| Formula | Space group | System | Functional | Remark | Result | lab value |
|---|---|---|---|---|---|---|
| Sc<sub>5</sub>Co<sub>4</sub>Sn | P4/mmm | (110)-oriented surface, 8.7 Å film | HSE12s | doubtful: it includes the strain energy of another functional's geometry | surface formation energy 1.49 J m-2 | - |
| MgTe | P4<sub>2</sub>/mnm | - | DFT (r2SCAN) | - | ΔH<sub>f</sub> -1.03 eV/atom | MgTe (wurtzite (B4), P63mc): formation enthalpy -208 kJ/mol (298 K) |
| ZrWMoS<sub>6</sub> | Cm | - | rVV10 | - | ΔH<sub>f</sub> -1.06 eV/atom | - |
| CdI2-type SiS2 | P-3m1 | Cu substituting for Si, 1 in 9 | rev-vdW-DF2 | doubtful | net magnetic moment of the simulation cell (spin only) 0.090 Bohr magnetons; largest local spin magnetic moment μ<sub>spin</sub> 0.023 Bohr magnetons | - |
| La<sub>2</sub>AsSe | C2/c | - | DFT (r2SCAN) | - | cell volume per atom 29.1 Å³/atom | - |
| La<sub>2</sub>ZrTiSi<sub>2</sub> | P-4m2 | - | vdW-DF2 | doubtful: it includes the strain energy of another functional's geometry | enthalpy of mixing ΔH<sub>mix</sub> from the P4/nmm end members LaZrSi and LaTiSi 5.548 meV atom⁻¹ | - |
| vacancy-ordered double perovskite Rb<sub>2</sub>SnCl<sub>6</sub> | Fm-3m | - | rev-vdW-DF2 | - | cell volume per atom 28.7 Å³/atom | volume 28.94 Å³/atom (diffraction) |
| TiCu2Al | Fm-3m | V substituting for Ti, 1 in 8 | MACE-MPA-0 (machine-learned potential) | - | substitutional energy 1.15 eV | - |